Calculated properties

Task: estimate the PBEsol result for a neutral Ni vacancy in TaNi3 (Pm-3n) (32-atom cell).
Answer: DOS within ~0.4 eV of EF 0.852 states/eV per atom

Q: What does HSE06 give for boron on the silicon site (BSi) (site 3 of 3) in tetragonal Si5GeSn4 (I-4m2) (substituted fraction x = 1/15)?
A: The calculated largest energy gap near the Fermi level is 0.758 eV and the calculated E_LUMO − E_HOMO is 0.000 eV.

Task: estimate the PBEsol result for tetragonal Sc2Sb (P4/nmm).
Answer: average volume per atom 22.4 Å^3/atom
In the lab, it shows a volume of 23.09 Å³/atom (293 K, diffraction).

Q: What does HSEsol+SOC give for a (11-20) film of BaSrCu2Si2 (about 8 Å thick) (remark: doubtful: this k-mesh is coarse for a metal)?
A: The electron work function is 3.24 eV.

Task: estimate the HSE06 result for the (010) facet of orthorhombic CaH2F4 (Fddd) (10.1 Å thin film).
Answer: calculated energy gap 9.19 eV

Q: What does r2SCAN give for InAl3P2SbAs (Cm)?
A: The average volume per atom is 24.3 Å^3/atom.

Q: What does HSE06 give for the (001) surface of Li3Ba2TaN4 (C2/c) (4.8 Å film)?
A: The VBM depth below vacuum is 2.80 eV.

Task: estimate the HSE06 result for monoclinic CrPS4 (chromium thiophosphate) (C2/m).
Answer: calculated energy gap 2.02 eV
Experiment gives it an optical gap of 1.4 eV (optical absorption edge).

Task: estimate the r2SCAN result for calcium on the titanium site (CaTi) in 1T-titanium(IV) sulfide (substituted fraction x = 1/9) (remark: doubtful: it includes the strain energy of another functional's geometry).
Answer: substitutional energy 2.27 eV

Task: estimate the r2SCAN result for neutral antimony on the arsenic site (SbAs) (site 3 of 4) in trigonal Al5GaAs4Sb2 (P3m1) (periodic cell with 48 atoms).
Answer: mean radial displacement of the defect's first coordination shell (positive outward) 0.123 Å and maximum atomic displacement in the host lattice 0.159 Å

Task: estimate the PBEsol result for Be substituting for Si (site 3 of 3) in BaSi2 (Pnma) (1 in 16).
Answer: substitutional energy 1.94 eV

Q: What does r2SCAN give for the (10-10) facet of hexagonal AlCo3Hf2 (P6_3/mmc) (8.7 Å thin film) (remark: doubtful)?
A: The spin polarisation in the vicinity of the Fermi level is -16.01 % and the largest local magnetic moment (spin contribution) is 1.695 Bohr magnetons.

Task: estimate the r2SCAN result for cubic InYFr2I6 (Fm-3m).
Answer: lattice constant a 12.68 Å

Q: What does r2SCAN+SOC give for Mo substituting for Zr in ZrTiTe4 (P2/m) (1 in 4)?
A: The DOS within ~0.4 eV of EF is 0.358 states/eV per atom, the total magnetic moment per cell is 2.792 Bohr magnetons, the largest local magnetic moment (spin contribution) is 2.042 Bohr magnetons and the max. abs. orbital moment on a single atom is 0.019 Bohr magnetons.

Q: What does PBEsol+U give for gadolinium on the indium site (GdIn) in hexagonal GaInO3 (substituted fraction x = 1/6)?
A: The total magnetic moment per cell is 7 Bohr magnetons and the largest local magnetic moment (spin contribution) is 6.844 Bohr magnetons.

Task: estimate the r2SCAN result for monoclinic TiCoInSe3 (P2_1/m).
Answer: DOS within ~0.4 eV of EF 0.316 states/eV per atom, spin polarisation in the vicinity of the Fermi level -23.86 % and largest local magnetic moment (spin contribution) 1.588 Bohr magnetons

Task: estimate the HSE06 result for the (110) facet of orthorhombic MgBaH4 (Cmcm) (7.9 Å thin film).
Answer: film thickness (nucleus to nucleus) 6.999 Å and shortest interatomic contact 1.859 Å

Q: What does r2SCAN+SOC give for tetragonal Sn3ZnPt4Ca2 (P-4m2)?
A: The DOS within ~0.4 eV of EF is 0.491 states/eV per atom.

Q: What does HSE06 give for nitrogen on the oxygen site (NO) (site 3 of 4) in monoclinic Ti2ZrCaO7 (C2) (substituted fraction x = 1/21)?
A: The substitutional energy is 5.49 eV.

Q: What does BEEF-vdW give for hafnium on the aluminum site (HfAl) in hexagonal AlB2 (aluminum diboride) (P6/mmm) (substituted fraction x = 1/18) (remark: doubtful)?
A: The substitutional energy is -1.72 eV.

Q: What does HISS give for the (001) facet of orthorhombic Ru6ZrSc5 (Immm) (6.7 Å thin film)?
A: The DOS within ~0.2 eV of EF is 0.723 states/eV per atom.

Q: What does rev-vdW-DF2 give for triclinic Si3GeS4Se4 (P1)?
A: The formation energy from the elements is -0.50 eV/atom.

Task: estimate the r2SCAN+SOC result for niobium on the scandium site (NbSc) in tetragonal Sn2Cu5Sc (P4/mmm) (substituted fraction x = 1/4).
Answer: substitutional energy 1.28 eV

Task: estimate the r2SCAN+SOC result for In6NPSb4 (Pmm2).
Answer: DOS within ~0.4 eV of EF 0.094 states/eV per atom

Task: estimate the TASK result for tetragonal Zr4O4Te3S (I4mm) (remark: doubtful).
Answer: electron band mass 0.38 m_0

Q: What does r2SCAN give for hexagonal ZnHf4C2Sb (P-6m2)?
A: The lattice constant a is 3.324 Å and the c is 13.98 Å.

Q: What does LDA give for tetragonal AuCuRb2I6 (I4/mmm)?
A: The calculated energy gap is 0.82 eV.

Task: estimate the PET-OMat-S (machine-learned potential) result for monoclinic AuCu3V2 (Pm) (remark: doubtful).
Answer: alloy formation enthalpy from the Cmcm parent compounds VAu2 and VCu2 -6.498 meV per atom

Task: estimate the PET-OMat-S+D3(BJ) (machine-learned potential) result for triclinic Pb2NaLiBr5Cl (P1).
Answer: average volume per atom 29.8 Å^3/atom

Task: estimate the HSE06 result for the (010) facet of monoclinic FeTa2O6 (iron(II) tantalate) (C2/m) (3.8 Å thin film).
Answer: CBM depth below vacuum 3.31 eV

Task: estimate the r2SCAN result for a neutral Pt vacancy (site 3 of 3) in Ca2Pt4Ga3Al (P-4m2) (30-atom cell, from the pure elements).
Answer: E_form 2.86 eV

Q: What does HISS give for monoclinic TaTiO4 (P2_1/c)?
A: The largest local magnetic moment (spin contribution) is 0.769 Bohr magnetons.